Simulation summary

Within PET-MAD-S 1.6 (machine-learned potential), CdHgPb$_3$Se$_5$ [Imm2] is found to have a lowest zone-center optical phonon frequency (negative if imaginary) of -37.78 1/cm. Ga5Al2PAs6 [R3m] was studied in SevenNet-0 (machine-learned potential), where its single-crystal elastic constant C44 equals 26.36 GPa, its Poisson's ratio ν$_H$ in the Hill approximation equals 0.303, its hardness (Vickers, empirical estimate) equals 4.404 GPa, its polycrystalline P-wave velocity equals 4.783 km s⁻¹, its polycrystalline shear wave velocity equals 2.544 km s⁻¹ and its Debye temperature from elastic constants equals 296.6 K. wurtzite InP [P6$_3$mc] (-3% (11$\bar{2}$0) biaxial strain) was studied in Vashishta (force field), where its energy difference ΔE with respect to the unstrained lattice equals 15.01 meV per atom and its direction-averaged in-plane stress σ$_{ip}$ (positive for tension) equals -2.934 GPa. Sr3CuFe2O6 [P4/mmm] (+2.25% uniaxial strain along [100]) was studied in PBE, where its net magnetization equals 0.6 μ_B/atom. Within HSE06@PBE, Al$_3$GaIn$_4$O$_{12}$ [R3] is found to have a computed minimum direct band gap of 3.707 eV. Pd [Fm$\bar{3}$m] was studied in PBE, where its cell volume per atom equals 15 Å3/atom. When it is measured, the volume is 14.71 Å³/atom (diffraction). Within PBE, Mg$_4$O$_5$Zn [R$\bar{3}$m] is found to have a ΔH$_f$ of -2.4 eV atom⁻¹. Within revPBE, half-Heusler MgCuBi [F-43m] (+1.5% biaxial strain in the (110) plane) is found to have a computed band gap E$_g$ of 0.0 eV.